Calculations on tetragonal Li1 N5 Zr4 in I4/m with r2SCAN, at 300 K with vibrations yield a volume at 300 K with vibrations by r2SCAN of 11.80 Å³ per atom. With r2SCAN, at 300 K with vibrations, we obtain for Ti4SiN3 in P63/mmc a volume at 300 K with vibrations by r2SCAN of 11.01 Å³ per atom. With r2SCAN, at 300 K with vibrations, we obtain for monoclinic Ru1 Ta5 in C2/m a volume at 300 K with vibrations by r2SCAN of 17.24 Å³ per atom. Calculations on Sc5Ge3 in P63/mcm with r2SCAN, at 300 K with vibrations yield a volume at 300 K with vibrations by r2SCAN of 20.34 Å³ per atom. Calculations on orthorhombic O6 Ti1 Zr2 in Pbcn with r2SCAN, at 300 K with vibrations yield a volume at 300 K with vibrations by r2SCAN of 11.09 Å³ per atom. With r2SCAN, at 300 K with vibrations, we obtain for hexagonal dihafnium selenide (Hf₂Se) in P6₃/mmc a volume at 300 K with vibrations by r2SCAN of 21.03 Å³ per atom. With r2SCAN, at 300 K with vibrations, we obtain for B2 nickel monoaluminide in Pm3̄m a volume at 300 K with vibrations by r2SCAN of 11.89 Å³ per atom. Measurements on it find a volume of 11.96 Å³/atom (diffraction).